DFT-HSE06 predicts that La2NiZrO6 (R-3) (on the lattice of La2NiTiO6) has a calculated energy band gap of 4.80 eV.

HSEsol predicts that SiGe3 (P3m1) (-1.5% biaxial strain in the (0001) plane) has a calculated energy band gap of 0.65 eV.

DFT-PBEsol gives AlAg2MgBa (I-4m2) (-1% uniaxial strain along [110]) a calculated energy band gap of 0.00 eV.

DFT (LDA) gives Al4Pd2Mn (R-3m) (on the lattice of MnNi2Al4) a calculated energy band gap of 0.00 eV.

As measured, Cs2TeCl6 (Fm-3m) has an optical gap of 2.51 eV (powder, optical absorption edge). GW (G0W0 from PBEsol) predicts that vacancy-ordered double perovskite cesium hexachlorotellurate has a calculated energy band gap of 4.21 eV.

mBEEF gives SnCu2BaGe (I4mm) (-1.2% biaxial strain in the (001) plane) a calculated energy band gap of 0.00 eV.

DFT-HSE06 gives YNi (P63/mmc) a calculated energy band gap of 0.00 eV.

DFT-HSE06 predicts that CuAg2Ta (P4/mmm) has a calculated energy band gap of 0.00 eV.

SCAN+rVV10 gives Cu5MnAs (P4/mmm) (at 20 GPa) a calculated energy band gap of 0.00 eV.

DFT-r2SCAN gives Fe3In (P63/mmc) (spins up-up-down) a calculated energy band gap of 0.00 eV.

AM05 gives Hf3Si3N8 (C2) (+1% biaxial strain in the (001) plane) a calculated energy band gap of 1.83 eV.

r2SCANh gives SnHf4S5Se5 (P3m1) a calculated energy band gap of 1.10 eV.

BEEF-vdW predicts that Pt3Co (Pm-3m) (-0.75% uniaxial strain along [110]) has a calculated energy band gap of 0.00 eV.

DFT (LDA) gives Cd6S5Te (R3) (at 1.5 GPa) a calculated energy band gap of 0.89 eV.

r2SCAN+SOC predicts that Ga3Al3Rh4Ir2 (Pmmm) (+0.8% uniaxial strain along [100]) has a calculated energy band gap of 0.00 eV.

DFT-HSE06 gives Y8C2BiPb3 (Amm2) (-0.8% biaxial strain in the (001) plane) a calculated energy band gap of 0.00 eV.

DFT-HSE06 predicts that Lu3SbO3 (C2/m) (on the lattice of Gd3SbO3) has a calculated energy band gap of 0.67 eV.

DFT-HSE06 predicts that AlCo5Si4 (P4/mmm) has a calculated energy band gap of 0.00 eV.

In experiments on GaSb (F-43m), the band gap is 0.8 eV (80 K, optical absorption edge). DFT-HSE06 gives gallium antimonide (Pa-3) a calculated energy band gap of 0.00 eV.

DFT-PBEsol gives NbBiCa2O6 (C2/m) (-2% uniaxial strain along [010]) a calculated energy band gap of 1.89 eV.

DD-r2SCANH gives LiHfCoGe (F-43m) (on the lattice of LiHfIrGe) a calculated energy band gap of 1.43 eV.

HSE12 predicts that GaSiO3 (P-31m) (+1.5% shear strain between [1-100] and [0001]) has a calculated energy band gap of 5.87 eV.

DFT-HSE06 predicts that LaIrPd (Imma) (+3% biaxial strain in the (001) plane) has a calculated energy band gap of 0.00 eV.

WC gives Ti4FeRh (P4/mmm) (-1.5% uniaxial strain along [110], other dimensions held) a calculated energy band gap of 0.00 eV.

rSCAN gives Al2In (P-3m1) (-3% biaxial strain in the (0001) plane) a calculated energy band gap of 0.00 eV.

DFT-HSE06 predicts that Nb5Sb (Cmmm) has a calculated energy band gap of 0.00 eV.

HSE06+D3 predicts that C10H10Cl2HgN6O2 (P-1) (at 0.5 GPa) has a calculated energy band gap of 3.78 eV.

LAK predicts that TiWAl6 (C2/m) (-0.5% uniaxial strain along [100]) has a calculated energy band gap of 0.00 eV.

mBEEF gives Pt3S5Se (R3) (on the lattice of Mo3S5Se) a calculated energy band gap of 1.21 eV.

DFT (LDA) gives Pb4CdS5 (I4/mmm) a calculated energy band gap of 0.30 eV.

r2SCAN+rVV10 gives Zr2HfSTe5 (Cm) (+1% biaxial strain in the (001) plane, other dimensions held) a calculated energy band gap of 0.00 eV.

M11-L predicts that AlTlPo2 (I4/mcm) (+4.5% biaxial strain in the (001) plane) has a calculated energy band gap of 0.99 eV.